Calculated properties

When orthorhombic CrMoO4 (Cmm2, #35) is calculated with PBE, the net spin moment is 0.00 μ_B/atom.

We ran r2SCAN on monoclinic MoZr2HfC2N2 (Cm, #8) (+2.25% biaxial strain in the (001) plane) and found that its calculated band gap is 0.00 eV.

When rhombohedral ZnGaAlO4 (R3m, #160) is calculated with PBE, the calculated band gap is 2.08 eV.

When trigonal Mo2S3Se (P-3m1, #164) (+3% biaxial strain in the (0001) plane) is calculated with LDA, the calculated band gap is 0.34 eV. As measured, Mo2S3Se (alloy, P63/mmc) has an optical gap of 1.79 eV (1 layer, photoluminescence).